Computed values

In4BAs4Sb in R3m / AM05 (remark: doubtful: it includes the strain energy of another functional's geometry) / ΔH_f 0.10 eV/atom
La2PtO2 in I4/mmm, no. 139 / MS2 / m_h* (harmonic average over directions) 0.324 m_0
TiAs2O6F2 in P-3, no. 147 / BEEF-vdW / volume per atom 15.0 Å³ per atom
Bi5SbAs3Se3 in Cm / MACE-MPA-0 (machine-learned potential) (remark: doubtful: it relaxed to a cell whose proportions differ from the given one's by over 8%) / Debye characteristic temperature from elastic data 127.7 K
Pd4Au3Al in I4/mmm, no. 139, same cell size and shape as Pd4Zn3Al / DFT-PBEsol / DOS near E_F (about ±0.2 eV) 0.243 states/eV per atom
ZrTi2O in Cmmm / DFT-PBEsol / intrinsic resistivity at 300 K 28.8 μΩ cm
InZr2Ti in P4/mmm / DFT-PBEsol / ΔH_f -0.18 eV/atom
Y2AlInO6 in Cm, no. 8 / DFT-PBEsol / volume per atom 12.7 Å³ per atom
Ba5SrZrO8 in Immm / SOGGA (remark: doubtful) / m_h* (harmonic average over directions) 0.990 m_0
wurtzite SiC, under uniaxial strain of -4.5% in the [0001] direction, other dimensions fixed / GFN1-xTB (tight binding) / strain energy E_s 35.72 meV per atom / σ_uniaxial (tensile > 0) -23.08 GPa
ZnTe in P6_422, no. 181, -1.2% equibiaxial strain in (11-20) / DD-r2SCANH / calculated band gap 1.37 eV [lab value: unstrained ZnTe (F-43m): band gap 2.26 eV (bulk)]
BaSr2Tl3S3Cl3 in Cm, no. 8 / DFT-r2SCAN / lowest zone-center optical phonon frequency (negative if imaginary) 42.30 1/cm / average high-frequency dielectric constant 4.146 / orientationally averaged refractive index in the long-wavelength limit 2.036
WInO4 in P2_1/c, no. 14, under uniaxial strain of -3.6% in the [100] direction, other dimensions fixed / DFT-HSE06 / calculated band gap 0.00 eV
L12 Pt3Ag in Pm-3m, -0.8% uniaxial strain along [001] / DFT (LDA) (remark: without LO-TO splitting) / highest phonon wavenumber at q = 0 (without LO–TO splitting) 219 1/cm
LaRuCoAs2 in I-4m2, no. 119 / DFT-HSE06 / volume per atom 18.0 Å³ per atom
ErPtSb in F-43m, no. 216 / PBEsol+SOC / DOS near E_F (about ±0.2 eV) 2.425 states/eV per atom / maximum local spin moment 2.495 Bohr magnetons / maximum absolute m_orb over all atomic sites 3.296 Bohr magnetons
WCoPtNi in P-1, no. 2 / DFT-HSE06 / volume per atom 12.7 Å³ per atom
TiIrRhIn in I-4m2, no. 119, -0.5% equibiaxial strain in (001) / DFT-HSE06 / calculated band gap 0.00 eV
CdSiSb2 in I-42d / WC / calculated band gap 0.22 eV
Al3BN2Sb2 in Cm, no. 8 / DFT (LDA) / ΔH_f -0.40 eV/atom
BaMgAg2 in R-3m, no. 166 / HSE03 / calculated band gap 0.00 eV
α-PbO2-type GeO2 in Pbcn, no. 60 / rigid-ion Morse (force field) (remark: without LO-TO splitting) / highest phonon wavenumber at q = 0 (without LO–TO splitting) 938 1/cm [lab value: GeO2 (rutile-type, P42/mnm): highest zone-centre phonon 873 cm⁻¹ (300 K, micro-Raman spectroscopy)]
Hg2Mg4SeTe5 in P3m1, +1.6% uniaxial strain along [11-20] / DFT-HSE06 / calculated E_g (direct) 0.663 eV
AgY2AsTe2 in I-4m2, no. 119 / DFT-HSE06 (remark: without LO-TO splitting) / highest phonon wavenumber at q = 0 (without LO–TO splitting) 198 1/cm
IrCo in Fddd / DFT-PBEsol (remark: doubtful: it relaxed to a cell whose proportions differ from the given one's by over 8%) / total magnetic moment per atom 0.42 μB per atom
ScInO3 in Pna2_1, no. 33 / BLYP / m_h* (harmonic average over directions) 2.208 m_0
SbN9 in R-3, no. 148, pressurized to 4 GPa / PET-OMat-S+D3(BJ) (machine-learned potential) (remark: without LO-TO splitting) / highest phonon wavenumber at q = 0 (without LO–TO splitting) 2275 1/cm
Fr2LuAgBr6 in Fm-3m / DFT-r2SCAN / volume per atom 35.3 Å³ per atom
Pb2WO5 in C2/c, no. 15 / DFT-PBEsol / average distance from the Pb site to its 6 nearest neighbors 2.513 Å
CaFe3ZnAl in P2/m, no. 10 / DFT-PBEsol / lowest zone-center optical phonon frequency (negative if imaginary) 137.0 1/cm
Zn5S3Te2 in R3m, no. 160 / DFT-PBEsol / lowest zone-center optical phonon frequency (negative if imaginary) 32.86 1/cm / lattice thermal conductivity at 300 K, averaged over x, y and z 7.481 W/m-K / κ_ph(300 K) perpendicular to the c axis 8.517 W/m-K / directionally averaged lattice thermal conductivity at 300 K without isotope scattering 7.694 W/m-K
Rb2MnI4 in I4/mmm, no. 139 / DFT-HSE06 / highest Γ-point phonon frequency of the simulation cell 146.9 1/cm / maximum local spin moment 4.666 Bohr magnetons